DFT-PBEsol run on PtAgCuAl (space group Pmmm) finished: maximum first-shell Cu–neighbour separation r_max = 2.809 Å
PET-OMat-S+D3(BJ) (machine-learned potential) run on LiNbO3-type zinc metagermanate, (10-10) in-plane biaxial strain of +2% finished: average volume per atom = 10.0 Å³ per atom
SevenNet-0 (machine-learned potential) run on tetragonal PrCoMnSi2 (space group I-4m2, #119) finished: formation enthalpy = -0.66 eV per atom
DFT-PBEsol run on hexagonal RbGe2AsBr2 (space group P-6m2, #187) finished: G_Hill = 16.60 GPa, Hill-averaged Young's modulus = 43.18 GPa, stiffness matrix element C11 = 48.27 GPa, stiffness matrix element C12 = 26.05 GPa, stiffness matrix element C13 = 27.41 GPa, stiffness matrix element C33 = 72.04 GPa
PBE+U run on Cs2MnVF8 (space group P2/c) finished: formation enthalpy = -3.09 eV per atom
SevenNet-0 (machine-learned potential) run on monoclinic TiNbO4 (space group P2_1, #4) finished: G_Hill = 46.62 GPa, Hill-averaged Young's modulus = 121.0 GPa, Voigt-Reuss-Hill Poisson ratio ν_VRH = 0.297, longitudinal wave speed cL in a polycrystal = 5.871 km s⁻¹, polycrystalline shear wave velocity = 3.153 km s⁻¹, ΘD (elastic) = 456.8 K
DFT-PBE run on cubic Hf4Co2C (space group Fd-3m, #227) finished: formation enthalpy = -0.50 eV per atom
DFT-PBE run on orthorhombic ordered TiSi0.5Ge0.5 (space group Pmmm, #47), (100) in-plane biaxial strain of -1.2% (remark: without LO-TO splitting) finished: maximum zone-center phonon frequency (no LO-TO splitting) = 356 cm-1
DFT-PBEsol run on Fe2S3O12 (space group R-3), -2% biaxial strain in the (0001) plane finished: strain along the (0001) plane normal = 1.728 %
DFT-PBEsol run on tetragonal MgScS2I (space group I-4m2, #119), lattice parameters set to MgScSe2I values (remark: without LO-TO splitting) finished: maximum zone-center phonon frequency (no LO-TO splitting) = 299 cm-1
PET-MAD-S 1.6 (machine-learned potential) run on tetragonal Li3AuF4 (space group I4/mmm, #139) (remark: without LO-TO splitting) finished: maximum zone-center phonon frequency (no LO-TO splitting) = 549 cm-1
DFT-PBE run on K2MgHfO4 (space group C2/m), +2% uniaxial strain along [001] finished: average volume per atom = 14.2 Å³ per atom
GFN1-xTB (tight binding) run on trigonal GaAl5As6 (space group P3m1, #156) finished: average volume per atom = 22.0 Å³ per atom
PET-OMAD-S+D3(BJ) (machine-learned potential) run on BiCu3S3 (space group R-3), -1.6% biaxial strain in the (0001) plane finished: average volume per atom = 16.8 Å³ per atom; vs expt.: unstrained BiCu3S3 (P212121): volume = 19.26 Å³/atom (diffraction)
PBE+D3(BJ) run on trigonal Sn2PtS5Se (space group P3m1, #156), +1% strain applied along the [0001] axis finished: average volume per atom = 21.3 Å³ per atom
vdW-DF run on monoclinic ZnSn5O6 (space group Cm, #8) (remark: doubtful: it includes the strain energy of another functional's geometry) finished: formation enthalpy = -1.27 eV per atom
DFT-PBE run on NaInTe2 (space group I4/mcm) finished: harmonic mean of the directional hole effective masses = 0.505 m0
DFT (LDA) run on hexagonal InNbS4 (space group P-6m2, #187) finished: N(E) within ~0.2 eV of EF = 0.959 states/eV per atom
DFT-PBE run on wurtzite indium phosphide (space group P6_3mc, #186) finished: stiffness matrix element C33 = 119.4 GPa, stiffness matrix element C44 = 25.78 GPa, Voigt-Reuss-Hill Poisson ratio ν_VRH = 0.278, calculated Vickers hardness (empirical relation) = 4.672 GPa, longitudinal wave speed cL in a polycrystal = 4.689 km s⁻¹, polycrystalline shear wave velocity = 2.599 km s⁻¹; vs expt.: InP (F-43m): Poisson's ratio = 0.36, microindentation hardness = 435 kgf/mm², or 4.27 GPa, longitudinal speed of sound = 4.99 km/s, transverse speed of sound = 3.1 km/s
DFT (LDA) run on tetragonal Cu2Ru2AsSb (space group P4mm, #99) finished: N(E) within ~0.2 eV of EF = 0.393 states/eV per atom
DFT-PBE run on hexagonal ordered Ta0.5Nb0.5C (space group P-6m2, #187), at a pressure of 20 GPa finished: N(E) within ~0.2 eV of EF = 0.417 states/eV per atom, mean carrier speed at the Fermi energy = 6.240 10⁵ m/s
SevenNet-l3i5 (machine-learned potential) run on monoclinic MgZn3Cd2O6 (space group Cm, #8), (100) in-plane biaxial strain of +1% finished: ΔE vs. the undeformed cell = 1.157 meV atom⁻¹, mean in-plane stress σ∥ (positive = tensile) = 1.346 GPa
DFT-PBEsol run on cubic CoAgAl (space group F-43m, #216) (remark: not the ground state) finished: magnetic moment per atom = 0.38 μB per atom
revPBE run on frankdicksonite (barium fluoride) finished: average volume per atom = 21.3 Å³ per atom; vs expt.: volume = 19.86 Å³/atom (diffraction)
PBEsol0 run on trigonal ordered CdSe0.5Te0.5 (space group P3m1, #156) finished: calculated direct gap Eg,dir = 1.665 eV
DFT-PBEsol run on rock-salt potassium iodide, -1% strain applied along the [110] axis (remark: without LO-TO splitting) finished: maximum zone-center phonon frequency (no LO-TO splitting) = 101 cm-1; vs expt.: KI (Fm-3m): highest zone-centre phonon = 101 cm⁻¹ (film, far-infrared transmission)
rev-vdW-DF2 run on monoclinic W2Mo2STe7 (space group Pm, #6), -2% strain applied along the [100] axis finished: average volume per atom = 24.3 Å³ per atom
SevenNet-l3i5 (machine-learned potential) run on Bi2ScLuO6 (space group P3m1) finished: formation enthalpy = -2.26 eV per atom
MACE-MPA-0 (machine-learned potential) run on rhombohedral GST124 (space group R-3m, #166), (0001) in-plane biaxial strain of -1% finished: average volume per atom = 30.2 Å³ per atom
DFT (LDA) run on trigonal YScInN3 (space group P3m1, #156) finished: average electron effective mass = 0.46 m0
PBEsol+D3(BJ) run on rhombohedral Na2HCl (space group R-3m, #166) (remark: without LO-TO splitting) finished: maximum zone-center phonon frequency (no LO-TO splitting) = 706 cm-1
DFT-PBEsol run on cubic zirconium nitride fluoride (space group F-43m, #216) (remark: doubtful) finished: εs = 35.1